DFT results

Calculations on NaCuSe (space group P4/nmm) with HSEsol yield a calculated smallest direct gap of 1.17 eV, a density ρ of 4.97 g/cc and a decomposition energy ΔE_d (compound minus competing phases) of -19 meV atom⁻¹. Calculations on monoclinic YCuCl4 (space group Pc) with r²SCAN+D4 yield a ΔH_f of -1.91 eV per atom. With HSE, we obtain for tetragonal CoMnS2 (space group I-42d) a calculated band gap of 2.31 eV. Calculations on orthorhombic KAsO3 (space group P212121) with r²SCAN yield a calculated band gap of 4.18 eV. As measured, Fe2O3 (corundum, R-3c) has a smallest direct gap of 2.58 eV (photoelectrochemical spectral response). As measured, Fe2O3 (γ (maghemite)) has a density of 5 g/cm³. Calculations on monoclinic Fe2O3 (space group C2/m) with HSE yield a calculated smallest direct gap of 3.21 eV and a density ρ of 4.81 g/cc. Calculations on monoclinic Li4CrTiO6 (space group C2) with r²SCAN yield a density ρ of 3.62 g/cc, a decomposition energy ΔE_d (compound minus competing phases) of 19 meV atom⁻¹ and a cohesive energy of 5.18 eV per atom. With HSE, we obtain for trigonal Rb3Er(PO4)2 (space group P-3m1) (remark: 4f levels left out) a calculated band gap of 6.69 eV. With HSE, we obtain for vacancy-ordered double perovskite Rb2SnBr6 (space group Fm-3m) a calculated smallest direct gap of 2.23 eV and a calculated E_g (with SOC) of 2.12 eV. Calculations on LaFe12 (space group I4/mmm) with r²SCAN yield an average volume per atom of 13.7 Å³ per atom. With r²SCAN, we obtain for monoclinic Tl4(CO3)F2 (space group Cm) a ΔH_f of -1.43 eV per atom. Calculations on LiNi2Al (space group Fm-3m) with GGA-PBE yield a ΔH_f of -0.39 eV per atom. With r²SCAN+rVV10, we obtain for Cr(NH2)3 (space group P63/m) a magnetization M of 0.00 μB/atom. Calculations on K2WF7 (space group P1) with r²SCAN+U yield an average volume per atom of 17.6 Å³ per atom. Calculations on orthorhombic LiEuBi (space group Pnma) with r²SCAN+rVV10 yield a density ρ of 7.52 g/cc, a decomposition energy ΔE_d (compound minus competing phases) of -87 meV atom⁻¹ and a cohesive energy of 3.16 eV per atom. With r²SCAN, we obtain for Li2BaBeAs2 (space group C2/m) an average volume per atom of 23.4 Å³ per atom. With GGA-PBE, we obtain for KMnCl4 (space group R-3) an average volume per atom of 28.7 Å³ per atom. Calculations on MgMnSiO4 olivine with r²SCAN+U yield an average volume per atom of 11.1 Å³ per atom. Calculations on trigonal Mn2ReO6 (space group P-31m) with r²SCAN yield a calculated band gap of 0.00 eV. When MnSn(BO3)2 (R-3) is measured, the volume is 10.15 Å³/atom (diffraction). Calculations on MnSn(BO3)2 (space group R-3) with r²SCAN yield an average volume per atom of 10.1 Å³ per atom. With r²SCAN, we obtain for orthorhombic KHo2CuSe4 (space group Cmcm) a density ρ of 6.15 g/cc and a decomposition energy ΔE_d (compound minus competing phases) of -12 meV atom⁻¹. Calculations on Ba2IrH5 (space group I4mm) with r²SCAN yield a density ρ of 5.98 g/cc and a cohesive energy of 3.53 eV per atom. Calculations on pyrite-type PtSb2 (space group Pa-3) with r²SCAN+rVV10 yield a compression modulus of 123 GPa. Calculations on KVO3 (space group P21) with r²SCAN+rVV10 yield a magnetization M of 0.00 μB/atom. With HSE, we obtain for trigonal KYCd2Te4 (space group P-3m1) a calculated smallest direct gap of 1.97 eV. With r²SCAN+rVV10, we obtain for orthorhombic PbSnS2 (space group Pmc21) an average volume per atom of 25.2 Å³ per atom. With r²SCAN, we obtain for CsRuO4 (space group Pnma) a density ρ of 4.04 g/cc, a decomposition energy ΔE_d (compound minus competing phases) of -18 meV atom⁻¹ and a cohesive energy of 4.29 eV per atom. With r²SCAN+rVV10, we obtain for PbFCl-type SrBrF a ΔH_f of -3.43 eV per atom. Calculations on orthorhombic Ru8B7P (space group Amm2) (compare: mixture) with GGA-PBE yield a volume per atom (PBE) of 10.61 Å³ per atom and a formation energy ΔE_f at the Perdew–Burke–Ernzerhof level of -0.328 eV per atom. With r²SCAN+D4, we obtain for POF3 (space group P-3m1) a calculated band gap of 6.84 eV. Experiment gives CsCu2Cl3 (Cmcm) an optical gap of 4.33 eV (film, 90 K, optical absorption). Calculations on orthorhombic CsCu2Cl3 (space group Cmcm) with r²SCAN+rVV10 yield a calculated band gap of 2.28 eV. In experiments on Ni0.75Pt0.25 (alloy), the saturation moment per atom is 0.44 μB. Calculations on orthorhombic Ni3Pt (space group Pnma) with r²SCAN yield a maximum local magnetic moment of 0.92 μB, a μ_0M of 0.64 T, an abs((N_↑ − N_↓)/(N_↑ + N_↓)) at E_F of 57 % and a FM stabilisation energy against the most favourable competing order of 80 meV per magnetic atom. With GGA-PBE, we obtain for hexagonal W2Fe3Ni (space group P63/mmc) a maximum local magnetic moment of 1.56 μB, a μ_0M of 0.00 T, an abs((N_↑ − N_↓)/(N_↑ + N_↓)) at E_F of 0.0 % and a FM stabilisation energy against the most favourable competing order of -11 meV per magnetic atom.